r2SCAN run on SrTiPt2Ga2 (Imm2) finished: average volume per atom = 20 Å³ per atom
PBE run on PtNiSi2 (Pmc21), -1.5% biaxial strain in the (001) plane finished: average volume per atom = 14 Å³ per atom
r2SCAN run on Al4C2Ge (R3m), at 3 GPa finished: average volume per atom = 14 Å³ per atom
r2SCAN run on cubic hafnium dioxide, P = 3 GPa finished: average volume per atom = 11 Å³ per atom [experiment: HfO2 (Fm-3m) at ambient pressure: volume 11.15 Å³/atom (diffraction)]
rev-vdW-DF2 run on WRuP2Cl2 (P-6m2) finished: average volume per atom = 18 Å³ per atom
PET-OMat-S (machine-learned potential) run on NaMn4O8 (R-3m) finished: average volume per atom = 13 Å³ per atom
PBE run on K2Te3 (Pnma), +0.75% biaxial strain in the (001) plane finished: average volume per atom = 40 Å³ per atom [experiment: unstrained K2Te3 (Pnma): volume 37.70 Å³/atom (diffraction)]
PET-OMat-S (machine-learned potential) run on Pt2Ge (P63/mmc) finished: average volume per atom = 16 Å³ per atom
optB86b-vdW run on ε-Fe2N-type tungsten semicarbide, -2.25% (0001) biaxial strain finished: average volume per atom = 12 Å³ per atom
PET-OMAD-S (machine-learned potential) run on HfZrN2 (R-3m), -0.75% (0001) biaxial strain finished: average volume per atom = 11 Å³ per atom
PBE run on HfZr3O8 (C222), -1.5% biaxial strain in the (100) plane finished: average volume per atom = 14 Å³ per atom
PBE run on TiTa3C4 (Pmmm) finished: average volume per atom = 11 Å³ per atom